Computed values

CaIrPb₂ intermetallic in Cmcm, No. 63 ((001) biaxial strain, ε = -1%) was studied in HSE06, where its calculated VBM–CBM gap equals 0.0 eV.
Within RS-DDH, BaAlBO₃F₂ in P6₃/m, No. 176 is found to have a calculated VBM–CBM gap of 9.9 eV. In the lab, BaAlBO3F2 (P-62c) shows an optical gap of 7.52 eV (UV absorption edge).
Within PBEsol, VMnCoCu intermetallic in Pmmm, No. 47 (remark: doubtful) is found to have a calculated VBM–CBM gap of 0.0 eV.
Within r²SCAN+rVV10, C₆H₂F₄O₂ in P2₁/c, No. 14 is found to have a calculated VBM–CBM gap of 3.3 eV.
α-trizinc diphosphide in P4₂/nmc, No. 137 was studied in GW (G₀W₀@r²SCAN), where its calculated VBM–CBM gap equals 1.0 eV. When it is measured, the band gap is 1.5 eV (300 K, direct).
A freestanding sheet of plumbous iodide (PbI₂) (-0.5% in-plane biaxial strain) was studied in WC, where its calculated VBM–CBM gap equals 2.4 eV.
AuCu7 in Fm-3m was studied in WC, where its calculated VBM–CBM gap equals 0.0 eV.
Within rev-vdW-DF2, Mo₂ReSSe₅ in Cm, No. 8 (under 8 GPa pressure) is found to have a calculated VBM–CBM gap of 0.0 eV.
Within r2SCAN, Hf₂Rh₃ intermetallic in Immm, No. 71 (with the lattice vectors of V₂Rh₃) is found to have a calculated VBM–CBM gap of 0.0 eV.
Within PBEsol, Sr₅Ca intermetallic in P4/mmm, No. 123 is found to have a calculated VBM–CBM gap of 0.0 eV.
K2PbSnGeS4 in Cm (on the lattice of K2PbSnGeSe4) was studied in HSE06, where its calculated VBM–CBM gap equals 1.5 eV.
Within QSGW, HfSSe in P63mc (+1.5% uniaxial strain along [1-100]) is found to have a calculated VBM–CBM gap of 1.8 eV.
Within r2SCAN, Mg₃Pt₃Al₂ intermetallic in Immm, No. 71 (with the lattice vectors of Mg₃Pt₃Zn₂) is found to have a calculated VBM–CBM gap of 0.0 eV.
Ga2AsBi in I-42d (at 4.5 GPa) was studied in HSE06, where its calculated VBM–CBM gap equals 0.4 eV.
Within r2SCAN, NbTi₂SSe₅ in P3m1, No. 156 (+3% biaxial strain in (0001), no Poisson relaxation) is found to have a calculated VBM–CBM gap of 0.0 eV.
Ba2FeTaO6 in P4/mmm (-1.6% biaxial strain in the (001) plane) was studied in PBEsol (remark: not the ground state), where its calculated VBM–CBM gap equals 0.0 eV.